In the lab, CuCNS (rhombohedral beta-CuCNS, R3m) shows a smallest direct gap of 3.84 eV (film, UV-vis absorption). At the hybrid DFT (HSE06) level, rhombohedral beta-CuCNS shows a calculated smallest direct gap of 3.767 eV.